Calculated properties

r2SCAN+rVV10 predicts that GaN (gallium nitride) has a volume per atom of 11.3 Å³/atom. As measured, GaN (P63mc) has a volume of 11.52 Å³/atom (diffraction).